{"formula": "CsTaO3 (cesium tantalate)", "sg": "C2/m, #12", "xc": "GGA-PBE", "atomic volume [Å^3/atom]": 18.3}
{"formula": "Pd6Ga2Si", "sg": "P-62m, #189", "xc": "GGA-PBE", "atomic volume [Å^3/atom]": 15.0}
{"formula": "CrTeBr", "sg": "I4_1md, #109", "xc": "r2SCAN+rVV10", "atomic volume [Å^3/atom]": 26.4}
{"formula": "WIrB", "sg": "Pnma", "xc": "GGA-PBE", "atomic volume [Å^3/atom]": 12.2}
{"formula": "BaBi2Ta2O9 (barium bismuth tantalate)", "sg": "I4/mmm, #139", "xc": "HSE", "atomic volume [Å^3/atom]": 13.7, "measured": "volume 14.09 Å³/atom (diffraction)"}
{"formula": "Ca4LaSb4", "sg": "P6_322, #182", "xc": "r2SCAN+rVV10", "atomic volume [Å^3/atom]": 30.8}
{"formula": "K5Ag3F12", "sg": "P-1", "xc": "r²SCAN", "atomic volume [Å^3/atom]": 16.6}
{"formula": "Y3Sc2Ga3", "sg": "P6_3/mcm, #193", "xc": "GGA-PBE", "atomic volume [Å^3/atom]": 24.0}
{"formula": "Cs2KOsO4(O2)", "sg": "Imm2", "xc": "r²SCAN", "atomic volume [Å^3/atom]": 19.0}
{"formula": "Fe2Cr3O8", "sg": "C2/m, #12", "xc": "HSE", "atomic volume [Å^3/atom]": 11.0}
{"formula": "YAcS3", "sg": "Pnma, #62", "xc": "r²SCAN", "atomic volume [Å^3/atom]": 25.2}
{"formula": "Ba4Ac2GeTe5", "sg": "P-3m1", "xc": "r2SCAN+rVV10", "atomic volume [Å^3/atom]": 40.6}
{"formula": "MgNi2O4", "sg": "I41/amd", "xc": "r²SCAN", "atomic volume [Å^3/atom]": 9.9}
{"formula": "NaLaTiReO6", "sg": "P2_1, #4", "xc": "r²SCAN", "atomic volume [Å^3/atom]": 11.9}
{"formula": "CaPd2Si2", "sg": "I4/mmm, #139", "xc": "r²SCAN", "atomic volume [Å^3/atom]": 17.4}
{"formula": "Cs2SnAs2", "sg": "Ibam, #72", "xc": "GGA-PBE", "atomic volume [Å^3/atom]": 41.7, "measured": "volume 39.40 Å³/atom (diffraction)"}
{"formula": "beta-eucryptite (LiAlSiO4)", "sg": "P6_222, #180", "xc": "r²SCAN", "atomic volume [Å^3/atom]": 12.8, "measured": "LiAlSiO4 (Pna21): volume 11.54 Å³/atom (diffraction)"}
{"formula": "LaAuGa", "sg": "P-6m2", "xc": "r²SCAN", "atomic volume [Å^3/atom]": 23.8}
{"formula": "TiMnSn", "sg": "P4/nmm, #129", "xc": "r²SCAN", "atomic volume [Å^3/atom]": 18.6}
{"formula": "La3Ru4Cu2Ga9", "sg": "Cmmm, #65", "xc": "r²SCAN", "atomic volume [Å^3/atom]": 17.7}
{"formula": "BaSiO3", "sg": "P212121", "xc": "HSE", "atomic volume [Å^3/atom]": 16.2}
{"formula": "LuOCl (lutetium oxychloride)", "sg": "R-3m, #166", "xc": "rev-vdW-DF2", "atomic volume [Å^3/atom]": 18.4}
{"formula": "HfRu2Si2", "sg": "I4/mmm, #139", "xc": "r²SCAN", "atomic volume [Å^3/atom]": 15.3}
{"formula": "RbNaIn2Te4", "sg": "I422, #97", "xc": "r2SCAN+rVV10", "atomic volume [Å^3/atom]": 33.7}